DFT results

| crystal | symmetry | system | experiment | method | remark | result |
|---|---|---|---|---|---|---|
| NiSiV | F-43m | - | - | revPBE | - | net moment 0.29 μB/atom |
| ordered ZnSe₀.₅Te₀.₅ | R3m | +1.5% biaxial (0001) strain at constant perpendicular cell length | unstrained ZnSe0.5Te0.5 (alloy, F-43m): band gap = 2.3 eV | HSE06@PBE | - | calculated band gap 1.36 eV |
| lanthanum oxyselenide | P-3m1 | +1% biaxial (10-10) strain at constant perpendicular cell length | - | DFT-PBEsol | without LO-TO splitting | top optical phonon 380 cm-1 |
| Na2Mn3TaO8 | P63mc | - | - | DFT-r2SCAN | - | net moment 0.86 μB/atom |
| Pb2CGe | P-4m2 | - | - | DFT-PBE | - | bulk modulus 49 GPa |
| HfN₃NbTi | P-3m1 | 33% unlike-species pairs, P-3m1 ordering | - | PET-OMat-S (machine-learned potential) | - | bulk modulus 269 GPa |
| CrN₃Ti₂ | C2/m | - | - | vdW-DF-cx | doubtful: it includes the strain energy of another functional's geometry | energy of formation -1.72 eV/atom |
| ordered WSe₁.₅Te₀.₅ | - | sheet, under an in-plane biaxial strain of +1.6% | - | r2SCAN+SOC | doubtful | ionization energy 4.75 eV |
| Br₂CdI₂Mg | Pmm2 | - | - | PBE+D3(BJ) | - | shear modulus (Hill average) 5.71 GPa; Young's modulus (Hill average) 15.05 GPa; Poisson's ratio (Hill average) 0.318 |
| AsCl₃I₃Sb | P3 | - | - | HSE06@PBE | - | calculated band gap 3.25 eV |
| PdTa | P4/nmm | - | - | LAK | - | volume 17.2 Å³/atom |
| ZrTiSi2 | Pmmm | at 12 GPa | - | r2SCAN+rVV10 | - | density of states within about 0.2 eV of the Fermi level 0.430 states/eV per atom; mean Fermi velocity 5.738 10⁵ m/s |
| Li₃Mn₅O₁₂Tl₄ | C2/m | - | - | PBE+U | - | energy of formation -1.60 eV/atom |
| Zr2NTe | P4/mmm | - | - | optB86b-vdW | - | volume 19.2 Å³/atom |
| hcp molybdenum | - | - | - | DFT-PBEsol | doubtful: it includes the strain energy of another functional's geometry | energy relative to the bcc structure 472.0 meV/atom |
| CdMg₂O₄Zn | R-3m | - | - | RPBE | - | volume 11.2 Å³/atom |
| gallium antimonide | P4/mmm | - | GaSb (zincblende, F-43m): formation enthalpy = -44 kJ/mol (298 K) | DFT-PBEsol | - | energy of formation 0.10 eV/atom |
| strontium magnesium tungstate | I4/m | -1.2% (001) biaxial strain | - | DFT-PBE | doubtful | hole mass (harmonic mean over directions) 2.076 m_e |
| CuAu-ordered AlGaN2 | P-4m2 | - | - | PET-OMat-S (machine-learned potential) | - | shear modulus (Hill average) 115.2 GPa; Young's modulus (Hill average) 285.0 GPa; elastic constant C11 367.5 GPa; elastic constant C12 41.14 GPa; elastic constant C13 133.4 GPa; elastic constant C33 270.9 GPa |
| Nb5C6 | P63/mcm | - | - | PET-OMat-S (machine-learned potential) | - | volume 12.2 Å³/atom |
| cesium silver indium chloride double perovskite | - | - | volume = 28.68 Å³/atom (213 K, diffraction) | DFT-PBEsol | - | volume 28.0 Å³/atom |
| BaO₆PbZr₂ | P4/mmm | +0.5% (001) biaxial strain | - | DFT (LDA) | - | energy relative to the unstrained cell 0.882 meV/atom; mean in-plane stress, positive in tension 1.946 GPa |
| TiSiC2 | P63mc | at 4 GPa | - | DFT-PBEsol | - | volume 11.4 Å³/atom |
| CNVW | Pmm2 | - | - | SevenNet-l3i5 (machine-learned potential) | - | bulk modulus 367 GPa |
| Al₃CuNiPt | P3m1 | - | - | MACE-MPA-0 (machine-learned potential) | - | energy of formation -0.62 eV/atom |
| GaAlNAs | P3m1 | +2% biaxial strain in the (0001) plane | - | DFT-r2SCAN | - | density of states within about 0.2 eV of the Fermi level 0.106 states/eV per atom; energy relative to the unstrained cell 7.864 meV/atom; mean in-plane stress, positive in tension 3.713 GPa |
| CoPd | C2/m | - | - | DFT-PBE | - | lattice constant a 8.946 Å; lattice constant b 2.681 Å; lattice constant c 4.571 Å; density 10.29 g/cm³; mean distance to the nearest neighbour 2.539 Å; β of the conventional cell 103.3 ° |
| bismuth(III) telluride | R-3m | - | a = 4.38 Å (trigonal), density = 7.7 g/cm³ (tetradymite) | PBE+D3(BJ) | - | lattice constant a 4.386 Å; lattice constant c 30.17 Å; density 7.936 g/cm³; mean distance to the nearest neighbour 3.103 Å |
| HfO₈SiSn₂ | C2 | - | - | HSE06@PBE | - | calculated smallest direct gap 4.892 eV |
| CSiO4 | I41md | - | - | DFT-r2SCAN | doubtful: it includes the strain energy of another functional's geometry | energy of formation -1.96 eV/atom |
| MgO₂Sn | Pm | - | - | PBE+D3(BJ) | - | volume 15.8 Å³/atom |
| Re₃S₅Se₃V | P3m1 | - | - | DFT-PBE | - | density of states within about 0.4 eV of the Fermi level 0.743 states/eV per atom; largest spin moment on one atom 0.000 μB |